Simulation summary

Calculations on SnCu3 [P63/mmc] (biaxial ε_∥ = -1%, (0001) plane) with WC yield a calculated band gap of 0.00 eV. As measured, unstrained SnCu3 (Cmcm) has a band gap of 0 eV (metallic, no gap).

Calculations on Al4P2AsSb [Pmm2] with PBE0-1/3 yield a calculated band gap of 2.23 eV.

Calculations on W5Mo3 [Cmmm] with HISS yield a calculated band gap of 0.00 eV.

With r2SCAN, we obtain for BaYAuTe3 [P21/m] (on the lattice of BaScAuTe3) a calculated band gap of 0.48 eV.

Calculations on Al2PSb [P3m1] (biaxial ε_∥ = +2%, (0001) plane) with PBEsol+D3(BJ) yield a calculated band gap of 0.16 eV.

With SCAN+rVV10, we obtain for CdGa4P4Se [R3m] (+1% uniaxial strain along [0001]) a calculated band gap of 1.46 eV.

Calculations on HgBe3Te4 [P-43m] ((110) plane strained biaxially by +3%, remaining dimensions unchanged) with HSE06 yield a calculated band gap of 1.69 eV.

Calculations on Ga4AsBi3 [I-42m] (same cell size and shape as Ga4AsSb3) with LDA yield a calculated band gap of 0.00 eV.